{"formula": "Th2Se3", "sg": "Pnma", "xc": "r2SCAN", "volume [Å³ per atom]": 26.8}
{"formula": "Sn₃Fe₆Nb₂Hf", "sg": "Immm", "xc": "r2SCAN", "volume [Å³ per atom]": 15.1}
{"formula": "CuAgCaCl₄", "sg": "Pnma", "xc": "r2SCAN", "volume [Å³ per atom]": 24.5}
{"formula": "Fe₃MnCs₄O₈", "sg": "P1", "xc": "HSE06", "volume [Å³ per atom]": 20.0}
{"formula": "Zn5CN2", "sg": "C222", "xc": "r²SCAN+rVV10", "volume [Å³ per atom]": 13.4}
{"formula": "Ga₃CuO₆", "sg": "P2₁/m", "xc": "r2SCAN", "volume [Å³ per atom]": 10.5}
{"formula": "IrBaTe₃", "sg": "Pc", "xc": "r2SCAN", "volume [Å³ per atom]": 34.1}
{"formula": "LiBa3Sc2GaAs2O5", "sg": "I-4m2", "xc": "r²SCANh", "volume [Å³ per atom]": 17.8}
{"formula": "Mn₂MgSr₂As₂O₂", "sg": "I4/mmm", "xc": "r2SCAN", "volume [Å³ per atom]": 17.7}
{"formula": "YPt2In", "sg": "Fm-3m", "xc": "r2SCAN", "volume [Å³ per atom]": 19.3}
{"formula": "Ti₂HfN₄", "sg": "R3̄m", "xc": "r2SCAN", "volume [Å³ per atom]": 11.8}
{"formula": "Al₃ScO₆", "sg": "Pna2₁", "xc": "r2SCAN", "volume [Å³ per atom]": 9.8}
{"formula": "SnZrGe", "sg": "C2/m", "xc": "PBEsol", "volume [Å³ per atom]": 20.6}
{"formula": "Li2Zn6FeAlO8(CO3)2", "sg": "Pc", "xc": "r²SCAN+U", "volume [Å³ per atom]": 10.9}
{"formula": "NbInF₈", "sg": "P1̄", "xc": "r²SCAN+rVV10", "volume [Å³ per atom]": 16.1}
{"formula": "In₅ScS₄", "sg": "Pm", "xc": "r²SCAN+rVV10", "volume [Å³ per atom]": 25.3}
{"formula": "SnNiSb₂S₆", "sg": "P2₁/c", "xc": "r²SCAN+rVV10", "volume [Å³ per atom]": 20.9}
{"formula": "Au₃YS₃", "sg": "P2/c", "xc": "r²SCAN+rVV10", "volume [Å³ per atom]": 23.8}
{"formula": "Fe₅B₁₂N₁₂Se₂S₃", "sg": "P1", "xc": "r2SCAN", "volume [Å³ per atom]": 13.1}
{"formula": "CuCF6", "sg": "I4/mcm", "xc": "r²SCAN+rVV10", "volume [Å³ per atom]": 12.8}
{"formula": "ZrCuSbO₅", "sg": "P1̄", "xc": "r²SCAN+rVV10", "volume [Å³ per atom]": 11.3}
{"formula": "BaHfB₂O₆", "sg": "R3̄c", "xc": "PBE0", "volume [Å³ per atom]": 13.1, "measured": "BaHfB2O6 (R3c): volume 13.00 Å³/atom (295 K, diffraction)"}
{"formula": "AgSi₂Te₄", "sg": "C2", "case": "no spin", "xc": "r²SCAN+rVV10", "volume [Å³ per atom]": 29.4}
{"formula": "Ni₂WV", "sg": "P2₁/m", "xc": "r2SCAN", "volume [Å³ per atom]": 12.5}